Computed values

Ga2STe3Zn (space group P1) by r2SCAN => theoretical density 5.190 g/cm^3, average distance from each atom to its closest neighbor 2.460 angstrom, a 5.862 angstrom, b-axis lattice constant 5.888 angstrom, lattice parameter c 7.034 angstrom, average nearest-neighbor distance around Te (CN = 3) 2.640 angstrom
C6GeSi5 (space group P3m1), on the lattice of SnSi5C6 by MVS => calculated Eg (direct) 3.614 eV
AsBaHMg (space group P3m1) by PET-OMat-S (machine-learned potential) => E_f -0.81 eV atom⁻¹
M-O4TaY by DD-RSH-CAM => calculated band gap Eg 7.10 eV; vs lab value: band gap 5.0 eV (transmittance)
CsF6GeLi (space group P312) by HISS => atomic volume 16.9 Å³/atom
Se6TeZn7 (space group R3m) by PBEsol => C13 36.85 GPa, C33 113.9 GPa, C44 24.24 GPa, polycrystalline Poisson's ratio ν (Hill average) 0.304, vL (polycrystal) 4.280 km s⁻¹, transverse elastic wave velocity in the polycrystal 2.269 km s⁻¹
BaHfLaO6Sc (space group R3) by r2SCAN+D3(BJ) => atomic volume 15.0 Å³/atom
Al2As4MgSn (space group I-42m) by PBEsol (remark: doubtful) => average ε∞ 10.77, n_avg (long-wavelength limit, mean over directions) 3.281
MoPt2 (space group Immm) by HSE06 => average DOS within approximately ±0.2 eV of the Fermi level 0.485 states/eV per atom, average Fermi velocity 6.499 10⁵ m/s
AgAuN4Te2 (space group P-1) by rVV10 => electron effective mass m* 0.82 m_e
Mo4NbTi (space group F-43m) by SevenNet-0 (machine-learned potential) (remark: without LO-TO splitting) => maximum zone-center phonon frequency (no LO-TO splitting) 263 cm-1
As2GaIn4P3 (space group R3m), +3% uniaxial strain along [11-20] by r2SCAN => atomic volume 26.1 Å³/atom
GaO4V (space group Cmcm) by PBEsol+U => atomic volume 11.5 Å³/atom
CsFRb2Te (space group P4/mmm) by PBEsol => a 5.543 angstrom, lattice parameter c 5.662 angstrom, theoretical density 4.300 g/cm^3, average distance from each atom to its closest neighbor 3.013 angstrom
Ru3Si (space group Fm-3m) by r2SCAN (remark: without LO-TO splitting) => maximum zone-center phonon frequency (no LO-TO splitting) 247 cm-1
Mo3S2Se4 (space group P-3m1) by rev-vdW-DF2 => average DOS within approximately ±0.2 eV of the Fermi level 0.438 states/eV per atom
IrRh (space group I41/amd) by HSE06 (remark: doubtful: it includes the strain energy of another functional's geometry) => E_f -0.02 eV atom⁻¹
Al2GaInN4 (space group P-42m), +1% biaxial strain in the (001) plane by r2SCAN => a 4.604 angstrom, lattice parameter c 4.505 angstrom, theoretical density 5.122 g/cm^3, average distance from each atom to its closest neighbor 1.950 angstrom, minimum distance from In to its nearest neighbors 2.120 angstrom, d_max from In to its first coordination shell 2.120 angstrom
Al2Ga2P3Sb (space group R3m), +6.75% shear strain between [0001] and [1-100] by HSE06 => calculated Eg (direct) 0.851 eV, energy relative to the unstrained structure 13.55 meV per atom, shear stress 2.907 GPa
KCu3Se2 (space group P-3m1) by PET-OMAD-S (machine-learned potential) => E_f -0.36 eV atom⁻¹
ZrTiAu (space group I4mm) by LDA => atomic volume 18.1 Å³/atom
Ge2O7Y2 (space group C2/m), +2% biaxial strain in the (001) plane by PBEsol+SOC => min. optical phonon freq. at Γ (imag. as negative) -35.12 cm-1
KSr2AsO (space group P4/mmm) by PBEsol => electron effective mass m* 0.14 m_e
Al2B3N5 (space group R3m) by r2SCAN => calculated Eg (direct) 4.430 eV